DFT results

compound	space group	case	measured	theory	remark	result
Y3GaP4	Pm-3m, cubic	in the Y3InP4 lattice	-	WC	doubtful	density of states within about 0.2 eV of the Fermi energy 0.304 states/eV per atom
Ti2GaAl	Cmmm	+1.5% uniaxial strain along [010], other dimensions held	-	GGA-PBEsol	-	density of states within about 0.2 eV of the Fermi energy 0.855 states/eV per atom; mean Fermi speed 3.197 10⁵ m/s; strain energy 1.895 meV/atom; stress along the uniaxial loading direction (positive for tension) 2.731 GPa
TiZr2TaSi4	Pmm2, orthorhombic	-	-	r²SCAN	-	density of states within about 0.2 eV of the Fermi energy 0.500 states/eV per atom
SrRuO3	I4/mcm	+3% uniaxial strain along [110], other dimensions held	SrRuO3 (Pnma): ordered moment 1.4 μB (for Ru, at a low temperature, by neutron diffraction, on a powder)	GGA-PBE	-	density of states within about 0.2 eV of the Fermi energy 0.459 states/eV per atom; spin polarisation of the electronic states near the Fermi level -36.86 %; maximum local spin moment 1.338 Bohr magnetons; strain energy 8.655 meV/atom; stress along the uniaxial loading direction (positive for tension) 7.455 GPa